{"compound": "K3BiO3", "space_group": "P2_13", "system": "cadmium at the bismuth position, 1 in 4", "method": "PBEsol", "calculated maximum bandgap in the neighbourhood of the Fermi energy [eV]": 2.533, "calculated energy of the lowest unoccupied state relative to the highest occupied state [eV]": 0.000}
{"compound": "Al2Se3", "space_group": "Cc", "method": "PBEsol+D3", "calculated maximum bandgap in the neighbourhood of the Fermi energy [eV]": 1.753, "calculated energy of the lowest unoccupied state relative to the highest occupied state [eV]": 1.753, "experimental value": "band gap 3.1 eV"}
{"compound": "Li2PtH4", "space_group": "I4/mmm", "system": "neutral H vacancy, 28-atom cell", "method": "r2SCAN", "calculated maximum bandgap in the neighbourhood of the Fermi energy [eV]": 0.890, "calculated energy of the lowest unoccupied state relative to the highest occupied state [eV]": 0.625}
{"compound": "TlAlF4", "space_group": "P4/mmm", "method": "HSE06", "calculated maximum bandgap in the neighbourhood of the Fermi energy [eV]": 5.509, "calculated energy of the lowest unoccupied state relative to the highest occupied state [eV]": 5.509}
{"compound": "Al2B3N5", "space_group": "Cm", "method": "r2SCAN+rVV10", "calculated maximum bandgap in the neighbourhood of the Fermi energy [eV]": 3.522, "calculated energy of the lowest unoccupied state relative to the highest occupied state [eV]": 3.522}
{"compound": "wurtzite AlN", "system": "neutral oxygen at an interstitial site, 36-atom cell", "method": "PBE", "calculated maximum bandgap in the neighbourhood of the Fermi energy [eV]": 3.892, "calculated energy of the lowest unoccupied state relative to the highest occupied state [eV]": 3.892, "experimental value": "undoped AlN (P63mc): band gap 6.28 eV"}
{"compound": "ScAlSb2", "space_group": "R3m", "method": "PBE", "calculated maximum bandgap in the neighbourhood of the Fermi energy [eV]": 0.849, "calculated energy of the lowest unoccupied state relative to the highest occupied state [eV]": 0.849}
{"compound": "SrCu2O2", "space_group": "Fddd", "method": "LAK", "calculated maximum bandgap in the neighbourhood of the Fermi energy [eV]": 2.228, "calculated energy of the lowest unoccupied state relative to the highest occupied state [eV]": 2.228, "experimental value": "SrCu2O2 (I41/amd): band gap 3.3 eV"}